Computed values

When Na₃SbTe₃ (space group P31m) is calculated with r2SCAN+rVV10, the net magnetic moment is 0.00 μB/atom.
We ran r2SCAN+U on Mn₂HF₃ (space group Amm2) and found that its density is 3.76 g/cm³ and its energy above competing phases is 28 meV/atom.
We ran DFT (PBE) on ZrOs (space group Pm-3m) and found that its net magnetic moment is 0.00 μB/atom.
We ran r2SCAN meta-GGA on CsAuO (space group I4/mmm) and found that its formation energy is -0.95 eV/atom.
When Ag₂Sr (space group P6/mmm) is calculated with r2SCAN meta-GGA, the bulk modulus is 42 GPa.
When MnThGe (space group P4/nmm) is calculated with r2SCAN meta-GGA, the formation energy is -0.57 eV/atom.
When KPtF5 (space group C2/m) (no spin) is calculated with r2SCAN meta-GGA, the formation energy is -2.02 eV/atom.
We ran r2SCAN meta-GGA on Pb₂Cs₅F₉ (space group R32) and found that its density is 4.93 g/cm³ and its cohesive energy is 3.80 eV/atom.
We ran r2SCAN meta-GGA on TiMnNaF₆ (space group P3̄1c) and found that its calculated least direct gap is 1.04 eV.
When PtTm₆Si₂ (space group P6̄2m) is calculated with r2SCAN meta-GGA (remark: 4f moments left out), the largest atomic moment is 0.17 μB, the magnetisation is 0.14 T, the size of the spin polarisation at Fermi level is 82 % and the lead of parallel spins over the best other order is 29.3 meV per magnetic atom.
We ran r2SCAN+rVV10 on SnCsSbSe₃ (space group R3m) and found that its net magnetic moment is 0.00 μB/atom.
When Cs2CdS2 (space group Ibam) is calculated with HSE06 hybrid DFT, the calculated least direct gap is 3.33 eV.
We ran r2SCAN meta-GGA on Tl₂UO₄ (thallium uranate) (space group Pbam) and found that its calculated band gap is 2.06 eV.
When TiZrB₄ (space group Pmmm) is calculated with r2SCAN meta-GGA, the formation energy is -1.05 eV/atom.
We ran r2SCAN linear response, Monte Carlo on Co₂CsO₆ (space group Fd3̄m) (transition: Curie) and found that its Curie temperature by linear response is 374 K.
We ran DFT (PBE) on Na₅BO₄ (space group Pmmn) and found that its calculated band gap is 1.95 eV.
When Ba3Al2P4 (space group C2/c) is calculated with r2SCAN meta-GGA, the calculated band gap is 1.45 eV.
When ahrensite (iron orthosilicate) (element: Fe) is calculated with PBEsol+U+V, the mean U by linear response is 6.96 eV, the mean V to the ligands by linear response is 0.72 eV and the d share of the valence-band top by PBEsol+U+V is 19 %.
We ran HSE06 hybrid DFT on CrMnKSe₂ (space group I4̄m2) and found that its largest atomic moment is 4.24 μB and its magnetisation is 0.00 T.
We ran PET-OMAD, Reuss's bound at 300 K (on a structure that the potential relaxed and DFT didn't) on WSbO5F (space group Cc) and found that its Reuss bulk modulus at 300 K by a learned potential is 89 GPa.
We ran HSE06 hybrid DFT on monoclinic lithium metavanadate and found that its calculated band gap is 4.64 eV. When it is measured, the band gap is 3.1 eV (powder, 295 K, diffuse reflectance).
We ran DFT (PBE) on Cr₂PSe₃Br₃ (space group Cc) and found that its calculated band gap is 0.92 eV.
We ran r2SCAN meta-GGA on Ir₃OsMg₂ (space group P6₃/mmc) (nonmagnetic calculation) and found that its calculated band gap is 0.00 eV.
When SnAl₂Ni₄Mg (space group P4/mmm) is calculated with r2SCAN meta-GGA, the formation energy is -0.44 eV/atom.
When ThTeSe₂ (space group P2₁/m) is calculated with r2SCAN+rVV10, the net magnetic moment is 0.00 μB/atom.
We ran r2SCAN+rVV10 on InCa₄Br₂Cl (space group I4/mmm) and found that its net magnetic moment is 0.00 μB/atom.
We ran r2SCAN meta-GGA on PbMn3O6 (space group R3) and found that its net magnetic moment is 0.50 μB/atom.
We ran r2SCAN+U with independent particles and r2SCAN+U's gap on Na2NiFeO4 (space group P-1) (gap: own, wavelength: 589, thickness: 500) and found that its spread of the onset of absorption between polarisations is 0.23 eV, its absorption coefficient at 589 nm is 12.84 per μm, its limiting solar efficiency of a film 500 nm thick is 21.6 % and its electronic permittivity by independent particles is 5.81.
When La4Ni3O9 (space group Immm) is calculated with r2SCAN meta-GGA, the net magnetic moment is 0.00 μB/atom.
When HgMoO4 (space group I-4) is calculated with r2SCAN meta-GGA, the volume is 19.1 Å³/atom. Measurements on HgMoO4 (C2/c) find a volume of 13.58 Å³/atom (diffraction).
When Zr₂Ag₃F₁₄ (space group C2/m) is calculated with DFT (PBE), the net magnetic moment is 0.00 μB/atom.
We ran r2SCAN meta-GGA on CsZn3Sn3Cl13 (space group P63) and found that its formation energy is -1.35 eV/atom.